HSEsol run on SnGeS2, sheet (remark: doubtful) finished: E_vac − E_VBM = 5.61 eV
PBEsol run on TiWTe8 in P422 finished: unit-cell edge length a = 6.427 angstrom, unit cell dimension c = 6.765 angstrom, ρ_calc = 7.443 g/cm³, average nearest-neighbor distance ⟨d_NN⟩ = 2.816 angstrom, shortest W nearest-neighbour distance = 2.812 angstrom, longest W–neighbour distance in the first coordination sphere = 2.812 angstrom
PBEsol run on C14 Laves phase TiFe2 in P63/mmc finished: net magnetic moment μ = 0.35 μB per atom
r²SCAN run on hafnium titanium oxide (HfTiO4) in #8, (010) plane strained biaxially by +3% finished: mean in-plane stress σ_∥ (positive = tensile) = 8.963 GPa
r²SCAN run on tantalum molybdenum sulfide (TaMo3S8) in #187, (0001) plane strained biaxially by +3% finished: near-Fermi-level density of states (DOS, window half-width ≈ 0.4 eV) = 0.173 states/eV per atom
PBE+D3(BJ) run on TiReS2Te2 in #187 finished: near-Fermi-level density of states (DOS, window half-width ≈ 0.2 eV) = 0.910 states/eV per atom
PBEsol run on Sn3Si3N8 in #174 finished: atomic volume = 13.1 Å^3/atom
HSE06@PBE run on cubic LaAlO3, +1.6% biaxial strain in (001), no Poisson relaxation finished: calculated E_g^dir = 5.208 eV; vs experiment: unstrained LaAlO3 (perovskite, R-3c): band gap = 5.6 eV
PBEsol run on hafnium cobalt nickel silicide (Hf2CoNi3Si4) in #21, uniaxially strained by -3% along [100] finished: atomic volume = 13.0 Å^3/atom
PET-OMat-S (machine-learned potential) run on α-Ga, uniaxially strained by +2% along [010] (remark: without LO-TO splitting) finished: top zone-centre optical mode = 219 cm^-1; vs experiment: unstrained Ga (Cmce): highest zone-centre phonon = 246 cm⁻¹ (Raman scattering)
PET-OMat-S (machine-learned potential) run on Pt-Zn-Sn compound Pt6ZnSn in #123 (remark: without LO-TO splitting) finished: top zone-centre optical mode = 179 cm^-1
PBE+rVV10L run on Ta2V3CN4 in #8 (remark: doubtful: it includes the strain energy of another functional's geometry) finished: E_f = -1.01 eV/atom
PBEsol run on potassium tantalum niobium selenide (K2TaNbSe6) in #25 (remark: doubtful) finished: near-Fermi-level density of states (DOS, window half-width ≈ 0.2 eV) = 0.243 states/eV per atom
PBEsol run on Li-Zn compound Li3Zn in #225 finished: min. optical phonon freq. at Γ (imag. as negative) = 179.2 cm^-1
PBEsol run on L12 PdNi3 in #221 finished: near-Fermi-level density of states (DOS, window half-width ≈ 0.2 eV) = 1.715 states/eV per atom, ⟨v_F⟩ = 2.537 10⁵ m/s, spin polarization near E_F = -78.26 %, largest local spin magnetic moment μ_spin = 0.747 Bohr magnetons
PBE+D3(BJ) run on SbTaBi2Br2 in #187, at the lattice parameters of SbTaBi2Cl2 finished: calculated VBM–CBM gap = 0.00 eV
PBE run on barium strontium titanium oxide (BaSrTi2O6) in #44 (remark: doubtful) finished: harmonic mean of the directional hole effective masses = 1.241 mₑ
revTPSS run on HfWV2Si4 in Pm (remark: doubtful: it includes the strain energy of another functional's geometry) finished: E_f = -0.46 eV/atom
TPSS run on TlScTe2 in R-3m (remark: doubtful: it includes the strain energy of another functional's geometry) finished: E_f = -0.96 eV/atom
AM05 run on Mn-Co-Ni compound MnCoNi2 in #47, uniaxially strained by +0.5% along [001] finished: net magnetic moment μ = 0.00 μB per atom
PBE run on covellite CuS in P63/mmc, +2.4% uniaxial strain along [0001] finished: average Poisson strain = -0.270 %
PBEsol run on lanthanum yttrium lutetium oxide (La2YLuO6) in #156, (0001) plane strained biaxially by -0.75% finished: lattice strain Δd/d_0 of the (0001) planes = 0.873 %
GFN1-xTB (tight binding) run on β-CuCl finished: second-order elastic constant C33 = 87.23 GPa, second-order elastic constant C44 = 10.55 GPa
PET-MAD-S 1.6 (machine-learned potential) run on LiBF4 in #215 finished: atomic volume = 9.8 Å^3/atom; vs experiment: LiBF4 (P3121): volume = 12.67 Å³/atom (200 K, diffraction)
PBE+U run on K2Mn3PdO6 in R-3m finished: net magnetic moment μ = 0.75 μB per atom
SevenNet-0+D3(BJ) (machine-learned potential) run on Ba2ZrTiO6 in Pmm2 finished: E_f = -3.28 eV/atom
HSEsol run on HfZrSn2O8 in Pmmm finished: calculated E_g^dir = 3.271 eV
PBEsol run on FeAs in P63/mmc finished: atomic volume = 13.5 Å^3/atom; vs experiment: FeAs (Pnma): volume = 13.82 Å³/atom (diffraction)
SevenNet-0 (machine-learned potential) run on indium gallium oxide (InGa3O6) in #8, uniaxially strained by +0.75% along [010] finished: atomic volume = 11.9 Å^3/atom
PET-OMAD-S (machine-learned potential) run on ZrO2 in P42/nmc finished: atomic volume = 11.1 Å^3/atom; vs experiment: volume = 11.13 Å³/atom (diffraction)
AM05 run on alpha-CsPbI3 in #221 finished: calculated E_g^dir = 1.252 eV
PBE run on magnesium yttrium arsenide (Mg3Y2As4) in #215 finished: harmonic mean of the directional hole effective masses = 0.488 mₑ, isotropic shear modulus μ (Hill approximation) = 15.50 GPa, Hill Young's modulus E_H = 42.00 GPa, second-order elastic constant C11 = 76.98 GPa, second-order elastic constant C12 = 33.73 GPa